PET-OMat-S (machine-learned potential) predicts that CeGa (No. 63) ((001) biaxial strain, ε = -1%) has a volume of 25 Å³/atom. PET-OMat-S (machine-learned potential) predicts that half-Heusler HfIrSb has a volume of 21 Å³/atom. HSE gives Mg2Hg5STe6 (Cm) (remark: doubtful: two programs disagree under PBEsol) a volume of 33 Å³/atom. GGA-PBEsol gives CSi7 (No. 115) a volume of 17 Å³/atom. r2SCAN+D3(BJ) gives ordered InP0.5As0.5 (No. 123) a volume of 21 Å³/atom. HSE predicts that ordered Ba0.25Sr0.75ZrO3 (No. 111) has a volume of 14 Å³/atom. r2SCAN+rVV10 predicts that WTe2 (tungsten ditelluride) (No. 187) ((0001) biaxial strain, ε = -0.5%) has a volume of 26 Å³/atom. BEEF-vdW gives Au5In4Bi (No. 156) a volume of 25 Å³/atom. PET-OMat-S (machine-learned potential) gives Hf3Rh (No. 223) a volume of 20 Å³/atom. r²SCAN gives In4Ga3AlP8 (P-4m2) a volume of 23 Å³/atom. r²SCAN predicts that Rh4CuAl3 (R-3m) (+0.5% uniaxial strain along [1-100]) has a volume of 13 Å³/atom. PET-OMat-S (machine-learned potential) gives ordered HfRuSi0.5Ge1.5 (No. 38) a volume of 16 Å³/atom. PET-MAD-S 1.6 (machine-learned potential) predicts that In2Al5Sb6As (R3m) has a volume of 30 Å³/atom. HSE12 gives TaPt (No. 221) a volume of 17 Å³/atom. PET-MAD-S 1.6 (machine-learned potential) predicts that TaRh2Al (No. 123) (uniaxial [110] strain of -3%) has a volume of 14 Å³/atom. r²SCAN gives ordered In0.25Ga0.5Al0.25As (No. 6) (uniaxial [100] strain of -1.5%) a volume of 24 Å³/atom. HSE gives ordered InGaSn0.5Ge0.5Se3 (No. 38) a volume of 24 Å³/atom. SG4 predicts that CaYPd4Si2P2 (P4mm) (+1% uniaxial strain along [110]) has a volume of 16 Å³/atom. TPSS predicts that Si5C3 (No. 115) (at 3 GPa) has a volume of 12 Å³/atom. DFT-LDA predicts that CoNi (No. 51) (at 20 GPa) has a volume of 9 Å³/atom. DFT-LDA predicts that γ-titanium aluminide has a volume of 15 Å³/atom. MACE-MPA-0 (machine-learned potential) predicts that Zn3N2 (zinc nitride) (No. 139) has a volume of 12 Å³/atom. GGA-PBEsol gives ordered HgTl2Se0.5S0.5 (No. 10) a volume of 29 Å³/atom. GGA-PBEsol predicts that WMo3CrC5 (No. 38) has a volume of 10 Å³/atom. optPBE-vdW predicts that SmPt2Zn2 (No. 123) has a volume of 20 Å³/atom. r2SCAN+D3(BJ) predicts that C32H22O2 (No. 14) has a volume of 9 Å³/atom. Experimentally, it has a volume of 9.72 Å³/atom (93 K, diffraction). PET-MAD-S 1.6 (machine-learned potential) gives Ag2CO3 (P21/m) (+1.5% uniaxial strain along [100]) a volume of 13 Å³/atom. As measured, unstrained Ag2CO3 (P21/m) has a volume of 12.57 Å³/atom (diffraction). BEEF-vdW predicts that Sn8Si7C (No. 160) (at 4 GPa) has a volume of 25 Å³/atom. r2SCAN+D3(BJ) predicts that MnPdO4 (No. 12) has a volume of 11 Å³/atom. GGA-PBEsol predicts that Ni4Cu3In3 (No. 10) has a volume of 15 Å³/atom. SCAN predicts that chalcopyrite magnesium silicon arsenide ((100) biaxial strain, ε = -3%) has a volume of 23 Å³/atom. r²SCAN predicts that CaCu5-type YCo5 has a volume of 14 Å³/atom. In the lab, YCo5 (P6/mmm) shows a volume of 13.88 Å³/atom (diffraction).